First-principles data

AcF2I (R-3m, rhombohedral); GGA-PBEsol; net moment 0.00 μB per atom
CrNaTe2 (P-3m1, trigonal); r²SCAN+rVV10 (remark: the magnetic order is undecided); net moment 0.00 μB per atom [measured: saturation moment per atom 0.65 μB (single crystal, in a saturating field, 2 K, SQUID magnetometry)]
beta-copper iodide (P63mc, hexagonal); r²SCAN+rVV10; net moment 0.00 μB per atom
La2Ru3Sn (R-3m, rhombohedral); GGA-PBEsol; net moment 0.00 μB per atom
Ba2EuS6 (C2, monoclinic); r²SCAN (remark: the magnetic order is undecided); net moment 0.78 μB per atom
YbIn2Te4 (Cccm); r²SCAN+rVV10; net moment 0.00 μB per atom
K3PdF5 (P4/mbm); r²SCAN+rVV10; net moment 0.00 μB per atom
KNbTe2 (P63/mmc, hexagonal); r²SCAN; net moment 0.00 μB per atom
ClLa2P (R-3m, rhombohedral); r²SCAN+rVV10; net moment 0.00 μB per atom
Li4RuGe (Immm); r²SCAN; net moment 0.00 μB per atom
AuGeLu (P63mc, hexagonal); r²SCAN; net moment 0.00 μB per atom
LiBaI3 (Pm-3m); r²SCAN; net moment 0.00 μB per atom
In4S4Sn (Pa-3, cubic); r²SCAN+rVV10; net moment 0.00 μB per atom
bismuth trifluoride (Fm-3m, cubic); r²SCAN+rVV10; net moment 0.00 μB per atom
InIrLu (P-62m, hexagonal); r²SCAN+rVV10; net moment 0.00 μB per atom
TbPO4 (Cmcm); r²SCAN (remark: 4f moments left out); net moment 0.00 μB per atom
Tc2WZr (Fm-3m, cubic); r²SCAN; net moment 0.00 μB per atom
strontium uranate (R-3m, rhombohedral); r²SCAN; net moment 0.00 μB per atom
Zr2Be2GeSi (P-6m2); r²SCAN+rVV10; net moment 0.00 μB per atom
Nb4CuSn2B (I4/mcm); GGA-PBEsol; net moment 0.00 μB per atom
MgZnSi2As4 (I-4); r²SCAN; net moment 0.00 μB per atom
GeMgRu (I4mm, tetragonal); r²SCAN; net moment 0.00 μB per atom
AlGeSbTe (P3m1, trigonal); r²SCAN; net moment 0.00 μB per atom
BF6Lu (P-4, tetragonal); r²SCAN; net moment 0.00 μB per atom
Li4Ni3Zn3 (R-3m, rhombohedral); r²SCAN; net moment 0.00 μB per atom
AgCs6KO2 (P-6m2, hexagonal); r²SCAN; net moment 0.00 μB per atom
NaOH (P4/nmm); rev-vdW-DF2; net moment 0.00 μB per atom
BrCl2Li (C2/m, monoclinic); r²SCAN+rVV10; net moment 0.00 μB per atom
AlGaSb2 (P3m1, trigonal); r²SCAN; net moment 0.00 μB per atom
AsHgK (P63/mmc, hexagonal); r²SCAN; net moment 0.00 μB per atom
mercury peroxide (Pbca, orthorhombic); r²SCAN+D4; net moment 0.00 μB per atom
Cs2(N3)(OH) (Pnma); r²SCAN; net moment 0.00 μB per atom